Task: estimate the PBE result for a Li4GeSiS6(010) slab in Cm (thickness t = 11.8 Å).
Answer: ionization energy 6.0 eV

Task: estimate the PBEsol result for a HfTaNb2N4(11-20) slab in P3m1 (thickness t = 7.5 Å).
Answer: WF 3.6 eV

Task: estimate the r2SCAN result for substitutional In on the Pb site (In_Pb) in Ag5Pb2O6 in P-31m (In doping level: 16.7%).
Answer: density of states N(E) averaged over approximately E_F ± 0.4 eV 0.078 states/eV per atom

Q: What does PBEsol give for Si2GeO6 in C222 (remark: doubtful: the cell and its end members may not have kept one structure)?
A: The mixing enthalpy with respect to P6222 SiO2 and P6222 GeO2 is 3.111 meV atom⁻¹.

Task: estimate the PBE0@PBE result for AlGaN2 in P3m1.
Answer: computed largest E_g near the Fermi energy 4.818 eV and computed energy separation between the highest filled and lowest empty states 4.818 eV

Q: What does MACE-MPA-0 (machine-learned potential) give for a neutral S vacancy (site 4 of 4) in Mo2S2TeSe in P3m1 (36-atom cell, from the pure elements) (remark: doubtful: it includes the strain energy of another functional's geometry)?
A: The E_f is 2.6 eV.

Task: estimate the r2SCAN result for neutral antisite Ge on the Sn sublattice (Ge_Sn) in SnSi2Ge3 in P3m1 (calculated in a cell of 24 atoms).
Answer: density of states N(E) averaged over approximately E_F ± 0.4 eV 0.042 states/eV per atom

Task: estimate the PBE result for CaAg in Cmcm.
Answer: a 4.117 Å, b 11.36 Å, c-axis lattice parameter 4.687 Å, density 4.481 g/cm³, mean nearest-neighbour (NN) spacing 3.048 Å and minimum atomic pair distance r_min 2.893 Å
As measured, it has a = 4.052, b = 11.447, c = 4.644 Å (single crystal, single-crystal X-ray diffraction, on the paper's own axes).

Q: What does PBEsol give for C14 ScMn2 in P63/mmc?
A: The density of states N(E) averaged over approximately E_F ± 0.4 eV is 1.161 states/eV per atom.

Task: estimate the PW91 result for a fcc cobalt metal(111) slab (thickness t = 4.0 Å).
Answer: WF 5.1 eV
When Co (fcc, Fm-3m) is measured, the work function is 5 eV.

Q: What does PET-OMat-S (machine-learned potential) give for Rb4MoSeS3 in R3m?
A: The Hill shear modulus is 6.83 GPa, the Young's modulus (Voigt–Reuss–Hill average) is 17.47 GPa, the highest Gamma-point phonon wavenumber of the calculated cell is 352.4 1/cm, the mixing enthalpy with respect to P-43m Rb4MoS4 and P-43m Rb4MoSe4 is 0.450 meV atom⁻¹, the Poisson's ratio (Voigt–Reuss–Hill average) is 0.280 and the longitudinal sound velocity v_l (polycrystalline) is 2.645 km s⁻¹.

Q: What does r2SCAN+D3(BJ) give for the (001) surface of Al2Cu in Immm (8.3 Å film)?
A: The WF is 4.2 eV.

Q: What does PBEsol give for a bct indium metal(101) slab (thickness t = 13.5 Å)?
A: The E_surf is 0.4 J/m².
In the lab, In (I4/mmm) shows a mean surface energy of 0.63 J/m² (generally measured just below melting point).

Task: estimate the LDA result for a LiBi(110) slab in P4/mmm (thickness t = 7.1 Å) (remark: doubtful: it includes the strain energy of another functional's geometry).
Answer: E_surf 0.6 J/m²

Task: estimate the PBEsol result for the (010) surface of Ni2Ge in Pnma (5.7 Å film).
Answer: E_surf 1.8 J/m²

Q: What does PBEsol give for Pb2ZrTiO6 in P4/mmm?
A: The Hill shear modulus is 89.49 GPa, the Young's modulus (Voigt–Reuss–Hill average) is 230.1 GPa, the elastic stiffness coefficient c11 is 298.1 GPa, the elastic stiffness coefficient c12 is 136.7 GPa, the elastic stiffness coefficient c13 is 106.0 GPa and the elastic stiffness coefficient c33 is 317.1 GPa.
As measured, PbZr0.5Ti0.5O3 (alloy) has a shear modulus of 30 GPa (ceramic, sample possibly porous).

Q: What does PBE give for a neutral N monovacancy (V_N) in willemite-II trisilicon tetranitride (calculated in a cell of 28 atoms)?
A: The net spin magnetisation per cell is 1 Bohr magnetons and the max. atomic spin moment m_s is 0.195 Bohr magnetons.

Task: estimate the PBE result for substitutional Sn on the P site (Sn_P) (site 1 of 4) in Al7P4As3 in R3m (Sn doping level: 25%).
Answer: computed energy separation between the highest filled and lowest empty states 0.000 eV

Task: estimate the LDA result for the (11-20) surface of MnZnSe2 in P3m1 (6.1 Å film).
Answer: max. atomic spin moment m_s 4.753 Bohr magnetons

Q: What does PBEsol give for a TiNiGeV(100) slab in Pmn21 (thickness t = 8.4 Å) (remark: doubtful)?
A: The magnetization M is 0.1 Bohr magnetons per atom.

Q: What does MS2 give for substitutional Cu on the Au site (Cu_Au) (next to 6 Ga and 3 Mg) in MgAuGa in P31m (substituted fraction x = 1/9)?
A: The density of states N(E) averaged over approximately E_F ± 0.4 eV is 0.288 states/eV per atom.

Q: What does PBEsol give for the (010) surface of PtCu2 in P21/m (4.0 Å film)?
A: The E_surf is 2.1 J/m².

Q: What does PBEsol give for a 2D sheet of TaMoSe4 in Cm (1-layer)?
A: The WF is 5.4 eV.

Task: estimate the PBEsol result for In2Ga2SbP3 in Fmm2.
Answer: direction-averaged hole mass m_h (harmonic mean) 0.084 m_e and mixing enthalpy with respect to P-4m2 InGaSb2 and P-4m2 InGaP2 32.53 meV atom⁻¹